Calculated properties

In2Ga2AlP5 (R3m) by PET-OMat-S+D3(BJ) (machine-learned potential) => polycrystalline shear modulus in the Voigt-Reuss-Hill approximation 39.12 GPa, VRH-averaged elastic modulus E 99.90 GPa, single-crystal elastic constant C11 132.6 GPa, single-crystal elastic constant C12 47.55 GPa, single-crystal elastic constant C13 39.95 GPa, single-crystal elastic constant C33 151.1 GPa
SrZnAlSi2 (P3m1) by SevenNet-l3i5 (machine-learned potential) => polycrystalline shear modulus in the Voigt-Reuss-Hill approximation 20.48 GPa, VRH-averaged elastic modulus E 54.55 GPa, single-crystal elastic constant C11 95.69 GPa, single-crystal elastic constant C12 37.11 GPa, single-crystal elastic constant C13 34.36 GPa, single-crystal elastic constant C33 85.09 GPa
Na3Sb (trisodium antimonide) (Immm) by PET-MAD-S 1.6 (machine-learned potential) => polycrystalline shear modulus in the Voigt-Reuss-Hill approximation 12.48 GPa, VRH-averaged elastic modulus E 31.44 GPa, isotropic Poisson ratio (VRH) 0.260, polycrystalline longitudinal sound velocity 3.535 km/s, transverse acoustic velocity vT in polycrystalline form 2.014 km/s, Debye temperature from elastic constants 225.7 K
Hf4NbC5 (I4/mmm) by PET-OMat-S (machine-learned potential) => polycrystalline shear modulus in the Voigt-Reuss-Hill approximation 175.9 GPa, VRH-averaged elastic modulus E 424.9 GPa, single-crystal elastic constant C11 472.0 GPa, single-crystal elastic constant C12 149.6 GPa, single-crystal elastic constant C13 104.5 GPa, single-crystal elastic constant C33 520.5 GPa
Al6GaBP8 (F-43m) by SevenNet-l3i5 (machine-learned potential) => polycrystalline shear modulus in the Voigt-Reuss-Hill approximation 47.44 GPa, VRH-averaged elastic modulus E 122.0 GPa, max. Γ phonon freq. (computed cell) 458.6 cm⁻¹, ΔH_mix relative to Al3GaP4 (P-43m) and Al3BP4 (P-43m) 29.27 meV per atom, isotropic Poisson ratio (VRH) 0.286, HV (empirical estimate) 7.164 GPa
In2AlNP2 (P3m1) by MACE-MPA-0 (machine-learned potential) => polycrystalline shear modulus in the Voigt-Reuss-Hill approximation 33.93 GPa, VRH-averaged elastic modulus E 89.39 GPa, single-crystal elastic constant C11 140.4 GPa, single-crystal elastic constant C12 56.74 GPa, single-crystal elastic constant C13 48.43 GPa, single-crystal elastic constant C33 145.5 GPa
Cs4SnGeICl11 (Cm) by PET-OMAD-S (machine-learned potential) => polycrystalline shear modulus in the Voigt-Reuss-Hill approximation 6.15 GPa, VRH-averaged elastic modulus E 15.45 GPa, max. Γ phonon freq. (computed cell) 311.8 cm⁻¹, ΔH_mix relative to Cs4SnGeCl12 (R-3m) and Cs4SnGeI12 (R-3m) 7.067 meV per atom, isotropic Poisson ratio (VRH) 0.256, polycrystalline longitudinal sound velocity 2.272 km/s
Ta5VC6 (C2/m) by PET-MAD-S 1.6 (machine-learned potential) => polycrystalline shear modulus in the Voigt-Reuss-Hill approximation 146.7 GPa, VRH-averaged elastic modulus E 368.8 GPa, isotropic Poisson ratio (VRH) 0.257, polycrystalline longitudinal sound velocity 5.829 km/s, transverse acoustic velocity vT in polycrystalline form 3.335 km/s, Debye temperature from elastic constants 499.4 K
Fe2CoNi (P4/mmm) by MEAM (force field) (remark: doubtful: the cell is unstable against strain in DFT) => polycrystalline shear modulus in the Voigt-Reuss-Hill approximation 57.41 GPa, VRH-averaged elastic modulus E 156.9 GPa, single-crystal elastic constant C11 211.6 GPa, single-crystal elastic constant C12 191.9 GPa, single-crystal elastic constant C13 183.5 GPa, single-crystal elastic constant C33 226.5 GPa
InGa2Al3P6 (Cm) by PET-MAD-S 1.6 (machine-learned potential) => polycrystalline shear modulus in the Voigt-Reuss-Hill approximation 44.36 GPa, VRH-averaged elastic modulus E 111.5 GPa, max. Γ phonon freq. (computed cell) 425.8 cm⁻¹, ΔH_mix relative to GaAlP2 (R3m) and InAlP2 (R3m) -2.266 meV per atom, isotropic Poisson ratio (VRH) 0.257, HV (empirical estimate) 6.698 GPa
Sn9Pb3O16 (C222) by GGA-PBEsol => polycrystalline shear modulus in the Voigt-Reuss-Hill approximation 14.28 GPa, VRH-averaged elastic modulus E 39.15 GPa, max. Γ phonon freq. (computed cell) 571.7 cm⁻¹, ΔH_mix relative to Pb3O4 (P42/mbc) and Sn3O4 (P42/mbc) 164.7 meV per atom, isotropic Poisson ratio (VRH) 0.371, polycrystalline longitudinal sound velocity 3.240 km/s
Li4MgZnSiGeO8 (Pm) by rigid-ion Morse (force field) => polycrystalline shear modulus in the Voigt-Reuss-Hill approximation 39.04 GPa, VRH-averaged elastic modulus E 105.0 GPa, max. Γ phonon freq. (computed cell) 870.4 cm⁻¹, ΔH_mix relative to Li4Mg2SiGeO8 (Pm) and Li4Zn2SiGeO8 (Pm) 1.612 meV per atom
InGaS3 (R3c) by PBE+D3 => polycrystalline shear modulus in the Voigt-Reuss-Hill approximation 17.70 GPa, VRH-averaged elastic modulus E 49.27 GPa, single-crystal elastic constant C11 126.0 GPa, single-crystal elastic constant C12 79.06 GPa, single-crystal elastic constant C13 43.17 GPa, single-crystal elastic constant C33 112.3 GPa
alpha-Sn (Fd-3m) by SevenNet-l3i5 (machine-learned potential) => polycrystalline shear modulus in the Voigt-Reuss-Hill approximation 5.95 GPa, VRH-averaged elastic modulus E 16.63 GPa, single-crystal elastic constant C11 34.68 GPa, single-crystal elastic constant C12 22.81 GPa, single-crystal elastic constant C44 5.97 GPa; vs measured: C11 69 GPa (inelastic neutron scattering), C12 29.3 GPa (inelastic neutron scattering), C44 36.2 GPa (inelastic neutron scattering); Sn (I41/amd): Young's modulus 50 GPa; Sn (tetragonal, I41/amd): shear modulus 18.4 GPa
CsRbSnI6 (F-43m) by GGA-PBE (remark: doubtful) => polycrystalline shear modulus in the Voigt-Reuss-Hill approximation 3.30 GPa, VRH-averaged elastic modulus E 8.82 GPa, isotropic Poisson ratio (VRH) 0.336
Al2NP (R3m) by PBE+D3(BJ) => polycrystalline shear modulus in the Voigt-Reuss-Hill approximation 52.97 GPa, VRH-averaged elastic modulus E 138.2 GPa, single-crystal elastic constant C11 187.3 GPa, single-crystal elastic constant C12 82.13 GPa, single-crystal elastic constant C13 60.83 GPa
NbWSi4 (Cmmm) by PET-OMat-S (machine-learned potential) => polycrystalline shear modulus in the Voigt-Reuss-Hill approximation 137.7 GPa, VRH-averaged elastic modulus E 332.6 GPa, isotropic Poisson ratio (VRH) 0.208, polycrystalline longitudinal sound velocity 7.019 km/s, transverse acoustic velocity vT in polycrystalline form 4.264 km/s, Debye temperature from elastic constants 579.0 K
Al5GaAs4Sb2 (Cm) by GGA-PBE => polycrystalline shear modulus in the Voigt-Reuss-Hill approximation 35.71 GPa, VRH-averaged elastic modulus E 89.27 GPa, max. Γ phonon freq. (computed cell) 339.8 cm⁻¹, ΔH_mix relative to Al3As2Sb (Imm2) and Ga3As2Sb (Imm2) -2.089 meV per atom, isotropic Poisson ratio (VRH) 0.250, HV (empirical estimate) 5.393 GPa
Ti4NiPt3Si4 (P-43m) by PET-OMat-S (machine-learned potential) => polycrystalline shear modulus in the Voigt-Reuss-Hill approximation 75.62 GPa, VRH-averaged elastic modulus E 195.9 GPa, max. Γ phonon freq. (computed cell) 378.3 cm⁻¹, ΔH_mix relative to TiNiSi (F-43m) and TiPtSi (F-43m) 6.306 meV per atom, isotropic Poisson ratio (VRH) 0.295, polycrystalline longitudinal sound velocity 5.713 km/s
Sc3In2GaN6 (P2/m) by PET-MAD-S 1.6 (machine-learned potential) => polycrystalline shear modulus in the Voigt-Reuss-Hill approximation 110.9 GPa, VRH-averaged elastic modulus E 281.7 GPa, max. Γ phonon freq. (computed cell) 662.2 cm⁻¹, ΔH_mix relative to ScInN2 (P2/m) and ScGaN2 (P2/m) 25.73 meV per atom, isotropic Poisson ratio (VRH) 0.270, polycrystalline longitudinal sound velocity 7.484 km/s
Ti2NP (R-3m) by PET-OMAD-S (machine-learned potential) => polycrystalline shear modulus in the Voigt-Reuss-Hill approximation 99.78 GPa, VRH-averaged elastic modulus E 254.9 GPa, single-crystal elastic constant C11 311.5 GPa, single-crystal elastic constant C12 111.2 GPa, single-crystal elastic constant C13 143.8 GPa, single-crystal elastic constant C33 298.5 GPa
KYAl8 (C2/m) by PET-OMat-S (machine-learned potential) => polycrystalline shear modulus in the Voigt-Reuss-Hill approximation 23.02 GPa, VRH-averaged elastic modulus E 60.77 GPa
Zr2AsP3S12 (Pm) by GGA-PBE => polycrystalline shear modulus in the Voigt-Reuss-Hill approximation 10.64 GPa, VRH-averaged elastic modulus E 26.89 GPa, max. Γ phonon freq. (computed cell) 611.1 cm⁻¹, ΔH_mix relative to ZrP2S6 (P42/m) and ZrAs2S6 (P42/m) 0.666 meV per atom, isotropic Poisson ratio (VRH) 0.263, polycrystalline longitudinal sound velocity 3.579 km/s
β-dimagnesium silicide by DFT-LDA => polycrystalline shear modulus in the Voigt-Reuss-Hill approximation 49.28 GPa, VRH-averaged elastic modulus E 114.7 GPa, single-crystal elastic constant C11 127.9 GPa, single-crystal elastic constant C12 21.38 GPa, single-crystal elastic constant C44 46.79 GPa, isotropic Poisson ratio (VRH) 0.164; vs measured: shear modulus 47.6 GPa (single crystal, isotropic average of measured single-crystal elastic constants), Young's modulus 120 GPa (antifluorite), C11 121 GPa (300 K), C12 22 GPa, C44 46 GPa, Poisson's ratio 0.18
ZnIn2Se4 (I-4) by GGA-PBE => polycrystalline shear modulus in the Voigt-Reuss-Hill approximation 16.89 GPa, VRH-averaged elastic modulus E 42.37 GPa, single-crystal elastic constant C11 41.78 GPa, single-crystal elastic constant C12 23.24 GPa, single-crystal elastic constant C13 21.18 GPa, single-crystal elastic constant C33 44.25 GPa
CdMgSSe (Pmm2) by GGA-PBE => polycrystalline shear modulus in the Voigt-Reuss-Hill approximation 16.84 GPa, VRH-averaged elastic modulus E 45.39 GPa, isotropic Poisson ratio (VRH) 0.347, polycrystalline longitudinal sound velocity 4.296 km/s, transverse acoustic velocity vT in polycrystalline form 2.077 km/s, Debye temperature from elastic constants 233.6 K
rock-salt zinc(II) oxide by GGA-PBEsol => polycrystalline shear modulus in the Voigt-Reuss-Hill approximation 69.16 GPa, VRH-averaged elastic modulus E 184.8 GPa, single-crystal elastic constant C11 255.2 GPa, single-crystal elastic constant C12 153.3 GPa, single-crystal elastic constant C44 84.90 GPa, isotropic Poisson ratio (VRH) 0.336; vs measured: ZnO (P63mc): Young's modulus 125 GPa (polycrystal, 298 K), Poisson's ratio 0.345 (isotropic average of measured elastic constants); ZnO (wurtzite, P63mc): shear modulus 43 GPa (single crystal, average computed from measured stiffnesses)
BaSrZrSnO6 (Pmmm) by rigid-ion Morse (force field) => polycrystalline shear modulus in the Voigt-Reuss-Hill approximation 95.18 GPa, VRH-averaged elastic modulus E 239.8 GPa, max. Γ phonon freq. (computed cell) 876.6 cm⁻¹, isotropic Poisson ratio (VRH) 0.260, polycrystalline longitudinal sound velocity 6.867 km/s, transverse acoustic velocity vT in polycrystalline form 3.911 km/s
CsAgO (I4/mmm) by r²SCAN+rVV10 => polycrystalline shear modulus in the Voigt-Reuss-Hill approximation 9.77 GPa, VRH-averaged elastic modulus E 26.11 GPa, single-crystal elastic constant C11 42.95 GPa, single-crystal elastic constant C12 18.76 GPa, single-crystal elastic constant C13 15.35 GPa, single-crystal elastic constant C33 55.25 GPa
SrPbS2O6 (Pm) by SevenNet-l3i5 (machine-learned potential) => polycrystalline shear modulus in the Voigt-Reuss-Hill approximation 21.19 GPa, VRH-averaged elastic modulus E 54.48 GPa, max. Γ phonon freq. (computed cell) 892.5 cm⁻¹, ΔH_mix relative to PbSO3 (P21/m) and SrSO3 (P21/m) -3.545 meV per atom, isotropic Poisson ratio (VRH) 0.286, polycrystalline longitudinal sound velocity 3.773 km/s
CsGaS2-mC16 (C2/c) by SevenNet-l3i5 (machine-learned potential) => polycrystalline shear modulus in the Voigt-Reuss-Hill approximation 5.37 GPa, VRH-averaged elastic modulus E 14.07 GPa, isotropic Poisson ratio (VRH) 0.311, polycrystalline longitudinal sound velocity 2.422 km/s, transverse acoustic velocity vT in polycrystalline form 1.267 km/s, Debye temperature from elastic constants 131.4 K
W3Ti5Si6Ge2 (Pmm2) by PET-OMAD-S (machine-learned potential) => polycrystalline shear modulus in the Voigt-Reuss-Hill approximation 62.74 GPa, VRH-averaged elastic modulus E 167.1 GPa, isotropic Poisson ratio (VRH) 0.331